Simulation summary

Hf3Pd4Ge2Si2 (C2/m), Zr substituting for Hf (13-fold site), 1 in 9 by r²SCAN → D(E) averaged from about 0.4 eV below to about 0.4 eV above E$_F$ 0.299 states/eV per atom
Ir2Cu3 (R-3m), (10-11) surface, 9.2 Å film by LDA → D(E) averaged from about 0.2 eV below to about 0.2 eV above E$_F$ 0.851 states/eV per atom
rhombohedral Ti$_7$VC$_4$ (R3m), Zr replacing Ti (site 2 of 3), Zr doping level: 14.3% by LDA → D(E) averaged from about 0.4 eV below to about 0.4 eV above E$_F$ 0.661 states/eV per atom
tetragonal Ir$_5$Ge$_7$ (I4mm), Fe replacing Ir (5-fold site), 1 out of 15 by HSE → substitution energy E$_{sub}$ 2.4 eV
orthorhombic In$_2$Al$_3$Sb$_5$ (100) surface (Imm2), 8.9 Å slab by HSE → calculated minimum vertical band gap 1.407 eV
trigonal Ga$_3$Al$_{19}$In$_2$Sb$_{24}$ (P3), dopants on mutually distant sites by GGA-PBEsol → calculated widest band gap in the vicinity of the Fermi level 0.439 eV, calculated E$_{LUMO}$ − E$_{HOMO}$ 0.439 eV
trigonal HgZn$_3$Se$_2$Te$_2$ (P3m1), In replacing Zn (next to 4 Se), 1 out of 12 by HSE (remark: doubtful: a missing or small moment may come from starting with too little spin, or none) → total spin moment m$_s$ of the cell 0.000 Bohr magnetons, largest on-site spin moment 0.000 Bohr magnetons
Tl2CrF6 (P-3m1), (10-11) surface, 10.4 Å film by HISS → E$_{vac}$ − E$_{VBM}$ 9.0 eV
triclinic CaGe$_2$O$_5$ (P-1), Zn replacing Ge (site 3 of 3), 1 out of 8 by HSE (remark: doubtful) → substitution energy E$_{sub}$ 5.0 eV
tetragonal Hf$_3$Fe$_2$Cu (P4/mmm) by HSE (remark: doubtful: it includes the strain energy of another functional's geometry) → heat of formation 0.1 eV per atom
rhombohedral La$_2$Rh$_3$Zn (R-3m), neutral H interstitial defect, 24-atom supercell, elemental reference states by BEEF-vdW (remark: doubtful: it includes the strain energy of another functional's geometry) → ΔE$_f$ 0.2 eV
MnRhSb (F-43m), (110) surface, 6.4 Å film by GGA-PBEsol → work function φ 4.5 eV
tetragonal Hf$_5$PtZn$_4$ (101) surface (P4/mmm), 9.7 Å slab by GGA-PBEsol → work function φ 4.2 eV
hexagonal Y$_3$Sc$_2$Sb$_3$ (P6$_3$/mcm) by r²SCAN → cell length a 8.780 Å, unit-cell parameter c 6.129 Å
rhombohedral Sc$_4$Ru$_3$Ga (10-10) surface (R-3m), 6.5 Å slab by HSE → work function φ 3.5 eV
orthorhombic nickel trialuminide (Pmmm), Ga replacing Al (next to 10 Al and 2 Ni), 1 out of 24 by PET-OMAD-S (machine-learned potential) → substitution energy E$_{sub}$ 0.0 eV
tetragonal CaAl$_2$Te$_4$ (100) surface (I422), 16.0 Å slab by HSE → E$_{vac}$ − E$_{VBM}$ 6.1 eV
MgHgO2 (R-3m) by revPBE0 → calculated E$_{gap}$ 4.1 eV
orthorhombic Ba$_2$Se$_3$ (Cmc2$_1$) by HSE → calculated E$_{gap}$ 1.8 eV
monoclinic KRuO$_3$ (P2$_1$/c) by HSE → calculated E$_{gap}$ 2.3 eV
MgZr4InC2 (P-6m2), neutral Mg-on-Zr antisite (site 2 of 2), 32-atom cell by r²SCAN → D(E) averaged from about 0.4 eV below to about 0.4 eV above E$_F$ 0.488 states/eV per atom
wurtzite beryllium oxide (P6$_3$mc), Si replacing O, 1 out of 24 by r²SCAN-L → total spin moment m$_s$ of the cell 2 Bohr magnetons, largest on-site spin moment 0.542 Bohr magnetons
tetragonal Ge$_4$Si (I4$_1$/amd) by HSE → calculated widest band gap in the vicinity of the Fermi level 0.929 eV, calculated E$_{LUMO}$ − E$_{HOMO}$ 0.929 eV [measured: Ge0.8Si0.2 (diamond, random alloy, Fd-3m): band gap 0.85 eV (300 K)]
Nb2CuAl3 (P63/mmc), (10-10) surface, 13.3 Å film by r²SCAN → D(E) averaged from about 0.2 eV below to about 0.2 eV above E$_F$ 0.435 states/eV per atom
tetragonal SrMgPt$_2$Sn (100) surface (I-4m2), 4.3 Å slab by GGA-PBEsol → work function φ 3.2 eV
monoclinic CuIn$_2$Sb$_2$ (P2$_1$/c) by rev-vdW-DF2 → D(E) averaged from about 0.2 eV below to about 0.2 eV above E$_F$ 0.360 states/eV per atom
hexagonal SnZnSeTe (P6$_3$mc), freestanding sheet, 1 ML by HSE (remark: doubtful) → electron affinity 4.6 eV
cubic BaAuGe (P2$_1$3), Sb replacing Ge, 1 out of 8 by SevenNet-l3i5 (machine-learned potential) → substitution energy E$_{sub}$ -0.4 eV
YAlCO (P63mc), (11-20) surface, 6.9 Å film by HSE → surface energy per unit area 1.7 J/m²
Ru2B3 (P63/mmc), Hf substituting for Ru, 1 in 16 by AM05 → D(E) averaged from about 0.4 eV below to about 0.4 eV above E$_F$ 0.248 states/eV per atom
orthorhombic uranium borocarbide (100) surface (Cmcm), 9.0 Å slab by HSE (remark: doubtful: it includes the strain energy of another functional's geometry) → surface energy per unit area 2.9 J/m²
monoclinic AuO (C2/c) by r²SCAN → D(E) averaged from about 0.4 eV below to about 0.4 eV above E$_F$ 0.206 states/eV per atom